1. Ru5Cu3 (#187): r2SCAN-L volume 13.3 Å³ per atom
2. Mn2Co3In (#65): r2SCAN lowest optical phonon at the zone centre (negative if imaginary) 79.55 cm⁻¹
3. tellurium disulfide (TeS2) (#166), -3% equibiaxial strain in (0001): r2SCAN calculated band gap 0.78 eV
4. AgTlSe2 (#166): r2SCAN density of states within about 0.2 eV of the Fermi level 0.602 states/eV per atom, mean Fermi velocity 4.894 10⁵ m/s
5. SrIr3Ga2 (#191): rev-vdW-DF2 shear modulus (Hill average) 75.26 GPa, Young's modulus (Hill average) 194.9 GPa, elastic constant C11 242.4 GPa, elastic constant C12 90.07 GPa, elastic constant C13 122.0 GPa, elastic constant C33 287.0 GPa
6. MnGaGe (#129), +1.5% shear deformation between [110] and [001]: PBEsol lowest optical phonon at the zone centre (negative if imaginary) 100.1 cm⁻¹
7. ZnS (P63mc), +1% biaxial strain in the (0001) plane: PBEsol lowest optical phonon at the zone centre (negative if imaginary) 17.73 cm⁻¹, mean electronic relative permittivity 6.096, long-wavelength refractive index (mean over directions) 2.469, birefringence (extraordinary less ordinary index) -0.015 [measured: unstrained ZnS (F-43m): electronic permittivity 5.13; unstrained ZnS (phase not stated): refractive index 2.36 (optical region); unstrained ZnS (wurtzite, P63mc): size of the birefringence 0.004 (single crystal, at 1400 nm)]
8. YCo2P2 (#139), -2.4% equibiaxial strain in (100): AM05 calculated band gap 0.00 eV
9. Rb3YI6 (#148): HSE06 calculated band gap 4.64 eV
10. Ba2CaSeO6 (#225): r2SCAN highest zone-centre vibration of the computed cell 712.7 cm⁻¹, energy of mixing from Ba3SeO6 and Ca3SeO6 in the R-3 structure -111.4 meV/atom
11. GeSiC2 (#160), at 20 gigapascals: PBEsol lowest optical phonon at the zone centre (negative if imaginary) 144.8 cm⁻¹
12. CdHg5S2Te4 (P3m1): MACE-MPA-0 (machine-learned potential) energy of formation -0.19 eV per atom
13. LuScB2O6 (#148), uniaxial strain ε = -1% along [0001]: HSE06 calculated smallest direct gap 6.604 eV, energy relative to the unstrained cell 0.476 meV/atom, uniaxial stress, positive in tension -1.422 GPa
14. CsAg2RhF6 (#148): LDA calculated band gap 1.24 eV
15. MgZrTiO5 (#36), at 4 gigapascals: PBEsol static permittivity 19.3
16. gold (Au): AM05 density of states within about 0.2 eV of the Fermi level 0.283 states/eV per atom, mean Fermi velocity 13.40 10⁵ m/s, Drude plasma energy (mean over directions) 8.962 eV, resistivity times mean free path, ρλ (mean over directions) 8.334 10⁻¹⁶ Ω m² [measured: plasma energy 9 eV (approximate, Drude plasma energy)]